When hexagonal ordered Ti₀.₅Hf₀.₅C (space group P6₃mc) is calculated with PET-OMat-S (machine-learned potential) (remark: without LO-TO splitting), the maximum zone-center phonon frequency (no LO-TO splitting) is 695 1/cm.
We ran SevenNet-l3i5 (machine-learned potential) on rhombohedral Mg₂GeCuO₄ (space group R3m) (remark: without LO-TO splitting) and found that its maximum zone-center phonon frequency (no LO-TO splitting) is 533 1/cm.
We ran PET-OMat-S (machine-learned potential) on LiScSTe (space group Pmm2) (-2% biaxial strain in the (001) plane) (remark: without LO-TO splitting) and found that its maximum zone-center phonon frequency (no LO-TO splitting) is 414 1/cm.
When HgSiNAs (space group P3m1) is calculated with PET-OMAD-S (machine-learned potential) (remark: without LO-TO splitting), the maximum zone-center phonon frequency (no LO-TO splitting) is 912 1/cm.
We ran PET-OMAD-S (machine-learned potential) on orthorhombic HfTaTi₂Si₄ (space group Pmmm) (remark: without LO-TO splitting) and found that its maximum zone-center phonon frequency (no LO-TO splitting) is 391 1/cm.
We ran vdW-DF-cx on β-GaSe (space group P63/mmc) (+1.6% biaxial strain in the (0001) plane, other dimensions held) (remark: without LO-TO splitting) and found that its maximum zone-center phonon frequency (no LO-TO splitting) is 296 1/cm. Experiment gives unstrained GaSe (hexagonal layered (beta), P63/mmc) a highest zone-centre phonon of 306.4 cm⁻¹ (single crystal, Raman scattering).
We ran PBE+D3(BJ) on orthorhombic PbZnSeTe (space group Pmm2) (at the lattice parameters of CdZnSeTe) (remark: without LO-TO splitting) and found that its maximum zone-center phonon frequency (no LO-TO splitting) is 176 1/cm.
When Ge7Sn (space group P3m1) is calculated with GFN1-xTB (tight binding) (remark: without LO-TO splitting), the maximum zone-center phonon frequency (no LO-TO splitting) is 242 1/cm. Measurements on Ge0.875Sn0.125 (alloy, diamond cubic, biaxially strained, Fd-3m) find a highest zone-centre phonon of 291.1 cm⁻¹ (film, 300 K, Raman spectroscopy).
When rhombohedral CuAgTa₂O₆ (space group R32) is calculated with DFT-PBEsol (remark: without LO-TO splitting), the maximum zone-center phonon frequency (no LO-TO splitting) is 869 1/cm.
When tetragonal ordered K₀.₅Rb₀.₅H (space group P4/mmm) is calculated with vdW-DF-C09 (remark: without LO-TO splitting), the maximum zone-center phonon frequency (no LO-TO splitting) is 795 1/cm.
We ran DFT-PBE on rhombohedral RbLaS₂ (space group R-3m) (remark: without LO-TO splitting) and found that its maximum zone-center phonon frequency (no LO-TO splitting) is 234 1/cm.
When CaAl2Si2-type BaCd₂As₂ is calculated with PET-OMAD-S (machine-learned potential) (remark: without LO-TO splitting), the maximum zone-center phonon frequency (no LO-TO splitting) is 161 1/cm.
We ran DFT-PBEsol on rock-salt CsH (space group Fm-3m) (remark: without LO-TO splitting) and found that its maximum zone-center phonon frequency (no LO-TO splitting) is 402 1/cm.
We ran DFT-PBEsol on wurtzite aluminium antimonide (space group P6₃mc) (biaxial ε∥ = +0.5%, (11-20) plane) (remark: without LO-TO splitting) and found that its maximum zone-center phonon frequency (no LO-TO splitting) is 316 1/cm. Measurements on unstrained AlSb (F-43m) find a highest zone-centre phonon of 319 cm⁻¹ (infrared reststrahlen reflectivity).
When half-Heusler ScAuSn (under uniaxial strain of +3% in the [001] direction, other dimensions fixed) is calculated with DFT-PBEsol (remark: without LO-TO splitting), the maximum zone-center phonon frequency (no LO-TO splitting) is 201 1/cm.
We ran rev-vdW-DF2 on hexagonal BAs (boron monoarsenide) (space group P6₃/mmc) (uniaxial [11-20] strain of +1.5%) (remark: without LO-TO splitting) and found that its maximum zone-center phonon frequency (no LO-TO splitting) is 807 1/cm. In the lab, unstrained BAs (zinc blende, F-43m) shows a highest zone-centre phonon of 698 cm⁻¹ (single crystal, 294 K, Raman spectroscopy).
We ran GFN1-xTB (tight binding) on orthorhombic ordered InP₀.₄As₀.₆ (space group Imm2) (remark: without LO-TO splitting) and found that its maximum zone-center phonon frequency (no LO-TO splitting) is 341 1/cm.
When L12 PdCu₃ (space group Pm-3m) (+2% biaxial strain in (001), no Poisson relaxation) is calculated with MEAM (force field) (remark: without LO-TO splitting), the maximum zone-center phonon frequency (no LO-TO splitting) is 191 1/cm.
We ran GFN1-xTB (tight binding) on trigonal NbW₂MoS₈ (space group P3m1) (remark: without LO-TO splitting) and found that its maximum zone-center phonon frequency (no LO-TO splitting) is 444 1/cm.
We ran DFT (LDA) on rock-salt gallium mononitride (remark: without LO-TO splitting) and found that its maximum zone-center phonon frequency (no LO-TO splitting) is 243 1/cm. As measured, GaN (F-43m) has a highest zone-centre phonon of 552 cm⁻¹.
We ran MACE-MPA-0 (machine-learned potential) on orthorhombic Ta₂AuCu (space group Pmmm) (remark: without LO-TO splitting) and found that its maximum zone-center phonon frequency (no LO-TO splitting) is 178 1/cm.
We ran DFT-r2SCAN on a 2D sheet of WSSe (-2% equibiaxial in-plane strain) (remark: without LO-TO splitting) and found that its maximum zone-center phonon frequency (no LO-TO splitting) is 427 1/cm.
We ran PET-MAD-S 1.6 (machine-learned potential) on B12PbSi (space group P4/mmm) (remark: without LO-TO splitting) and found that its maximum zone-center phonon frequency (no LO-TO splitting) is 1312 1/cm.
When monoclinic SnGe₂SiO₈ (space group C2/m) is calculated with DFT (LDA) (remark: without LO-TO splitting), the maximum zone-center phonon frequency (no LO-TO splitting) is 839 1/cm.
When hexagonal AgCl (silver monochloride) (space group P6₃mc) is calculated with DFT-PBE (remark: without LO-TO splitting), the maximum zone-center phonon frequency (no LO-TO splitting) is 192 1/cm. As measured, AgCl (Fm-3m) has a highest zone-centre phonon of 105 cm⁻¹ (290 K, far-infrared reflection).
We ran DFT-PBE on Sn3GeC2 (space group Imm2) (remark: without LO-TO splitting) and found that its maximum zone-center phonon frequency (no LO-TO splitting) is 617 1/cm.
We ran PET-OMAD-S (machine-learned potential) on orthorhombic La₂PtAlSn₂ (space group Imm2) (remark: without LO-TO splitting) and found that its maximum zone-center phonon frequency (no LO-TO splitting) is 345 1/cm.
When KLiTa2O6 (space group R3) is calculated with MACE-MPA-0 (machine-learned potential) (remark: without LO-TO splitting), the maximum zone-center phonon frequency (no LO-TO splitting) is 908 1/cm.
When rhombohedral ordered Ge₀.₂₅Si₀.₇₅ (space group R3m) (biaxial ε∥ = +1%, (0001) plane) is calculated with DFT-r2SCAN (remark: without LO-TO splitting), the maximum zone-center phonon frequency (no LO-TO splitting) is 489 1/cm. Measurements on Ge0.25Si0.75 (diamond-type random alloy, Fd-3m) find a highest zone-centre phonon of 502 cm⁻¹ (film, 300 K, Raman scattering).
When tetragonal SiS2 (space group I-42d) is calculated with DFT (LDA) (remark: without LO-TO splitting), the maximum zone-center phonon frequency (no LO-TO splitting) is 548 1/cm. When SiS2 (bulk chain structure of edge-sharing tetrahedra, Ibam) is measured, the highest zone-centre phonon is 630 cm⁻¹ (Raman).
When monoclinic Mg₂CdZnS₄ (space group Pm) (at the lattice parameters of Mg₂CdZnSe₄) is calculated with DFT-PBE (remark: without LO-TO splitting), the maximum zone-center phonon frequency (no LO-TO splitting) is 271 1/cm.
When tetragonal Ta₂CN (space group P4/mmm) is calculated with PET-OMAD-S (machine-learned potential) (remark: without LO-TO splitting), the maximum zone-center phonon frequency (no LO-TO splitting) is 604 1/cm.